* LaAu3SiAl (space group P2/m, no. 10), ε_[100] = -1.5%, uniaxial: optB88-vdW calculated VBM–CBM gap 0.00 eV
* ordered Zr0.5Ti0.5Si (space group Pmn2_1, no. 31): PET-OMAD-S (machine-learned potential) bulk modulus K 142 GPa
* Ba4La2Ni6O13 (space group Fmmm, no. 69): PBE+U a 7.969 Å, lattice parameter b 8.241 Å, unit cell dimension c 23.12 Å
* La4Y2O9 (space group C2/m, no. 12), (001) biaxial strain, ε = -0.75%: DFT (PBE) directionally averaged hole effective mass (harmonic mean) 1.838 m_0
* Pb2ZrTiO6 (space group Pmm2): DFT (PBE) (remark: doubtful) conduction-band effective mass 1.04 m_0
* CsGeI3 (space group R3m, no. 160), (11-20) biaxial strain, ε = +0.5%: optB86b-vdW calculated direct band gap 0.832 eV; vs experimental value: unstrained CsGeI3 (R3m): band gap = 1.6 eV
* MoHf2C3 (space group P6_3mc, no. 186): PET-OMat-S (machine-learned potential) heat of formation -0.14 eV atom⁻¹
* h-BN (space group P6_3/mmc, no. 194), ε_[1-100] = -0.8%, uniaxial: r2SCAN meta-GGA calculated direct band gap 4.212 eV; vs experimental value: BN (hexagonal (h-BN), P63/mmc): smallest direct gap = 6.45 eV (film, doped, 300 K, photocurrent excitation spectroscopy)
* AuP2SbSe6 (space group C2, no. 5), in the AgP2SbSe6 lattice: r²SCAN+D3(BJ) average nearest-neighbour interatomic distance 2.285 Å, average nearest-neighbor distance at the 6-coordinate Au site 2.922 Å
* Mg2LiPd (space group Fm-3m): PET-OMat-S (machine-learned potential) heat of formation -0.47 eV atom⁻¹
* MoGeSi (space group Cmcm), +2% biaxial strain in the (010) plane: DFT (PBEsol) (remark: doubtful) mean density of states in a window of roughly ±0.2 eV centred on EF 0.130 states/eV per atom
* Ag5CuSn2 (space group Pmm2), -1% biaxial strain in the (100) plane: DFT (PBE) a 4.849 Å, lattice parameter b 5.865 Å, unit cell dimension c 5.215 Å, crystal density 9.407 g/cm^3, average nearest-neighbour interatomic distance 2.899 Å, min. Ag–1NN distance 2.861 Å
* ordered Ge2.5Si0.5N4 (space group I-4, no. 82): DFT (PBE) elastic stiffness coefficient c33 280.1 GPa, elastic stiffness coefficient c44 152.3 GPa, Poisson's ratio νH in the Hill approximation 0.267, Vickers hardness (empirical model) 16.05 GPa, polycrystalline longitudinal sound velocity 7.955 km/s, shear sound speed (polycrystalline) 4.486 km/s
* InSbS2 (space group R-3m, no. 166): PET-OMAD-S (machine-learned potential) VRH shear modulus G 17.27 GPa, polycrystalline Young's modulus (Hill) 46.52 GPa, elastic stiffness coefficient c11 78.75 GPa, elastic stiffness coefficient c12 31.76 GPa, elastic stiffness coefficient c13 45.39 GPa, elastic stiffness coefficient c33 55.53 GPa
* ordered Cs1.5Rb0.5LiInF6 (space group R3m, no. 160): rev-vdW-DF2 (remark: doubtful) directionally averaged hole effective mass (harmonic mean) 5.630 m_0
* HfZr2SiO8 (space group C222): MACE-MPA-0 (machine-learned potential) volume per atom 13.1 Å^3/atom
* spinel Zn2SnO4 (space group Fd-3m): DFT (PBEsol) volume per atom 11.5 Å^3/atom
* ordered K0.5Na0.5TaO3 (space group P4/mmm, no. 123): SevenNet-l3i5+D3(BJ) (machine-learned potential) VRH shear modulus G 107.9 GPa, polycrystalline Young's modulus (Hill) 273.1 GPa, elastic stiffness coefficient c11 433.8 GPa, elastic stiffness coefficient c12 75.16 GPa, elastic stiffness coefficient c13 72.23 GPa, elastic stiffness coefficient c33 439.6 GPa
* Bi4PO4I (space group C2/m, no. 12): r2SCAN meta-GGA average nearest-neighbor distance at the 4-coordinate P site 2.888 Å
* Zr3CN (space group R-3, no. 148): r2SCAN meta-GGA heat of formation -1.17 eV atom⁻¹
* SnGe2Te3 (space group C2/m, no. 12): DFT-LDA heat of formation -0.11 eV atom⁻¹
* rocksalt GeSe (space group Fm-3m, no. 225): DFT (PBEsol) volume per atom 21.5 Å^3/atom; vs experimental value: GeSe (Pnma): volume = 22.57 Å³/atom (diffraction)
* GaAl2P3 (space group P3m1, no. 156), (11-20)-plane biaxial strain: -1.5%, cell clamped out of plane: DFT (PBEsol) directionally averaged hole effective mass (harmonic mean) 0.298 m_0, elastic strain energy 6.330 meV atom⁻¹, average in-plane normal stress (+ tensile, − compressive) -3.330 GPa
* WSSe (space group P-3m1, no. 164), (0001) biaxial strain, ε = +1%: PBE+D3(BJ) a 3.246 Å, unit cell dimension c 24.82 Å, crystal density 8.649 g/cm^3, average nearest-neighbour interatomic distance 2.458 Å, min. Se–1NN distance 2.535 Å, longest Se bond length in the first coordination shell 2.535 Å
* InGa4AlN6 (space group R3): DFT (PBEsol) volume per atom 11.8 Å^3/atom
* YNbCoAu (space group Amm2, no. 38), ε_[001] = +1.5%, uniaxial: SevenNet-l3i5 (machine-learned potential) elastic strain energy 0.334 meV atom⁻¹, applied uniaxial stress (σ > 0 for tension) 0.371 GPa
* LaScAl2O6 (space group Imm2, no. 44): DFT (PBEsol) (remark: without LO-TO splitting) highest Γ-point phonon frequency 748 1/cm
* Al3As2Sb (space group Imm2): DFT (PBEsol) (remark: without LO-TO splitting) highest Γ-point phonon frequency 350 1/cm
* PdAuSn2 (space group P-3m1, no. 164), ε_[0001] = -0.75%, uniaxial: DFT (PBE) volume per atom 22.0 Å^3/atom
* MoW2O9 (space group Cmmm), +3% uniaxial strain along [001]: PBE0 calculated VBM–CBM gap 1.88 eV
* HgZnSSe (space group R3m): Stillinger-Weber (force field) elastic stiffness coefficient c44 25.21 GPa, Poisson's ratio νH in the Hill approximation 0.334, polycrystalline longitudinal sound velocity 3.942 km/s, shear sound speed (polycrystalline) 1.967 km/s, θD from the mean sound velocity 228.5 K
* Ca3GeSe4 (space group Pmmm, no. 47): MACE-MPA-0 (machine-learned potential) bulk modulus K 50 GPa